Calculated properties

Calculations on NpRu2Si2 (I4/mmm) with DFT (LDA) yield an electronic DOS in a window of about ±0.2 eV centered on the Fermi energy of 2.324 states/eV per atom, a spin polarisation of the electronic states near the Fermi level of 75.30 % and a largest local spin magnetic moment μ_spin of 3.349 μ_B. As measured, it has an ordered moment of 1.5 μB (for Np).
Calculations on BaSr3Ti4O12 (Amm2) (on the lattice of BaSr3Zr4O12) with SG4 (remark: doubtful) yield a harmonic mean of the directional hole effective masses of 1.344 mₑ.
With DFT-PBEsol, we obtain for Ba2TiSnO6 (P4/mmm, tetragonal) a calculated band gap of 1.9 eV.
Calculations on AgSbS2 (Pnma) (+0.5% biaxial strain in the (010) plane) with DFT-HSE06 yield a volume of 24 Å³/atom. In experiments on unstrained AgSbS2 (C2/c), the volume is 23.17 Å³/atom (diffraction).